[HSE06@PBE] SrZnSi2O6 (C2/c): calculated direct gap E_g,dir = 6.248 eV
[r2SCAN] SnSi5 (P3m1), lattice fixed to that of GeSi5: bulk elastic modulus = 116 GPa
[LDA] ordered Hf0.5Zr0.5Se2 (Pmmn): average volume per atom = 22.6 A^3/atom
[PBEsol] ordered Sn0.5Ge0.5Te (R-3m), +2.25% shear deformation between [1-100] and [0001]: energy difference ΔE with respect to the unstrained lattice = 2.687 meV atom⁻¹, stress in shear = 1.337 GPa
[SCAN] Y2SSe2 (P-6m2), -1% (0001) biaxial strain: calculated band gap E_g = 1.15 eV
[PET-MAD-S 1.6 (machine-learned potential)] ordered Sn0.25Si0.75O2 (Cmmm), -1.2% uniaxial strain parallel to [100]: average volume per atom = 8.7 A^3/atom
[r2SCAN] CsCd4As3 (R-3m): density of states within about 0.2 eV of the Fermi energy = 0.035 states/eV per atom
[PBE] Ga2Al5BN8 (P3m1): orientationally averaged effective hole mass (harmonic average) = 0.727 mₑ
[PET-MAD-S 1.6 (machine-learned potential)] Cs2CuBiBr6 (P4/mmm): formation energy from the elements = -1.31 eV/atom
[PET-OMat-S (machine-learned potential)] Pd3Ru2PtSi3 (Amm2): formation energy from the elements = -0.53 eV/atom
[GLLB-SC] cubic CsSnBr3 (Pm-3m), +0.5% (110) biaxial strain: orientationally averaged effective hole mass (harmonic average) = 0.088 mₑ
[MACE-MPA-0 (machine-learned potential)] In2GaAlSe6 (R3): elastic stiffness constant C11 = 72.87 GPa, elastic stiffness constant C12 = 67.69 GPa, elastic stiffness constant C13 = 26.52 GPa, elastic stiffness constant C33 = 63.68 GPa, elastic stiffness constant C44 = -6.70 GPa
[r2SCAN] beta-Sn3N4: calculated band gap E_g = 0.55 eV [observed: Sn3N4 (γ, spinel, Fd-3m): band gap 1.6 eV (direct, approximate)]
[BLYP] C16 Zr2Ni (I4/mcm): density of states within about 0.2 eV of the Fermi energy = 1.046 states/eV per atom
[PET-MAD-S 1.6 (machine-learned potential)] beta-Ti3Au, +1% (001) biaxial strain: average volume per atom = 16.8 A^3/atom [observed: unstrained Ti3Au (Pm-3n): volume 16.54 Å³/atom (diffraction)]
[PBE] ordered GeS0.5Se0.5, atomically thin sheet, biaxial in-plane strain ε = -1.2%: E_vac − E_VBM = 4.55 eV